Calculated properties

| compound | space group | method | volume [Å³/atom] | measured |
|---|---|---|---|---|
| Ni (nickel) | Fm-3m, no. 225 | PW91 | 10.9 | volume 10.94 Å³/atom (diffraction) |